DFT results

Task: estimate the rev-vdW-DF2 result for Mn2BiP2 (P63/mmc).
Answer: total magnetic moment per atom 0.89 μ_B/atom

Task: estimate the DFT-PBE result for Pt4Mn3Al (Im-3m) (remark: not the ground state).
Answer: total magnetic moment per atom 1.62 μ_B/atom

Q: What does DFT-PBEsol give for FeCoPdNi (Pmmm) ([001]–[100] shear strain: +1.2%)?
A: The total magnetic moment per atom is 1.38 μ_B/atom.
As measured, unstrained FeCoPdNi (alloy, Fm-3m) has a saturation moment per atom of 1.453 μB (50 K, isothermal magnetization).

Task: estimate the DFT-r2SCAN result for CuCoAsO4 (Cmcm).
Answer: total magnetic moment per atom 0.00 μ_B/atom

Task: estimate the mBJ result for CdMn3Te4 (R3m).
Answer: total magnetic moment per atom 1.87 μ_B/atom

Q: What does revPBE give for AgCrS2 (R3m) (ε_biax = -4.5% in the (0001) plane)?
A: The total magnetic moment per atom is 0.75 μ_B/atom.

Task: estimate the DFT-r2SCAN result for KFe2F6 (C2/c).
Answer: total magnetic moment per atom 0.00 μ_B/atom

Q: What does DFT-PBE give for CrWN2 (P-6m2)?
A: The total magnetic moment per atom is 0.36 μ_B/atom.

Task: estimate the DFT-PBE result for NiO (Fm-3m) (ε_biax = -1.2% in the (001) plane) (remark: not the ground state; doubtful).
Answer: total magnetic moment per atom 0.80 μ_B/atom

Q: What does DFT-HSE06 give for AlBiFe2O6 (R3)?
A: The total magnetic moment per atom is 0.00 μ_B/atom.

Task: estimate the DFT-r2SCAN result for NaCoMnO4 (Pmmn).
Answer: total magnetic moment per atom 0.43 μ_B/atom

Task: estimate the PBE+U result for K3Co2F9 (P63/mmc).
Answer: total magnetic moment per atom 0.57 μ_B/atom